Formula; Space group; System; Method; Remark; Result; experiment
Y6ScInN8 (yttrium scandium indium nitride); C2/m; -; GGA-PBE; -; calculated lowest direct band-gap energy E_dir 0.708 eV; -
orthorhombic tridymite (SiO2); C2221; +1.5% biaxial strain in the (001) plane, other dimensions held; GGA-PBEsol; -; "ΔE vs. the undeformed cell 0.818 meV/atom; average in-plane stress (σxx + σyy)/2 (tensile > 0) 0.858 GPa"; -
cubic perovskite PbSnO3; Pm-3m; at 3 GPa; GGA-PBE; doubtful; calculated E_gap 1.40 eV; PbSnO3 (Fd-3m) at ambient pressure: band gap = 2.8 eV (powder, UV-vis diffuse reflectance)
Hg3CdS2Te2; P4/mmm; at 6 GPa; DFT-LDA; -; electronic density of states near the Fermi level (within about 0.2 eV) 0.387 states/eV per atom; -